{"compound": "ZnInAsTe", "space_group": "R3m", "method": "PET-OMAD-S (machine-learned potential)", "bulk modulus [GPa]": 50}
{"compound": "SnSi2", "space_group": "Imm2", "method": "DFT-r2SCAN", "density [g/cm³]": 3.934, "mean distance to the nearest neighbour [Å]": 2.439, "lattice constant a [Å]": 4.106, "lattice constant b [Å]": 12.33, "lattice constant c [Å]": 5.833, "mean distance from the Sn site to its 4 nearest neighbours [Å]": 2.590}
{"compound": "Ba3In2As3P", "space_group": "C2", "system": "at 2 GPa", "method": "DFT-HSE06", "volume [Å³/atom]": 30.5}
{"compound": "tetragonal InTe", "space_group": "I4/mcm", "measured": "InTe (Fm-3m): volume 29.22 Å³/atom (diffraction)", "method": "N12", "volume [Å³/atom]": 31.3}
{"compound": "delafossite AgInO2", "space_group": "R-3m", "system": "+2.4% uniaxial strain along [1-100], other dimensions held", "method": "DFT (LDA)", "energy relative to the unstrained cell [meV/atom]": 4.486, "uniaxial stress, positive in tension [GPa]": 4.098}
{"compound": "LiFeTi2O6", "space_group": "R3", "method": "r2SCAN+rVV10", "remark": "not the ground state", "formation energy [eV/atom]": -2.81}
{"compound": "RhB", "space_group": "P-6m2", "method": "DFT-r2SCAN", "density of states within about 0.2 eV of the Fermi level [states/eV per atom]": 0.301, "mean Fermi velocity [10⁵ m/s]": 3.219, "Drude plasma energy (mean over directions) [eV]": 3.169, "Drude plasma energy (in the basal plane) [eV]": 3.401, "resistivity times mean free path, ρλ (mean over directions) [10⁻¹⁶ Ω m²]": 18.18, "resistivity times mean free path, ρλ (in the basal plane) [10⁻¹⁶ Ω m²]": 15.97}
{"compound": "Ba2P", "space_group": "Fm-3m", "method": "rev-vdW-DF2", "volume [Å³/atom]": 36.8}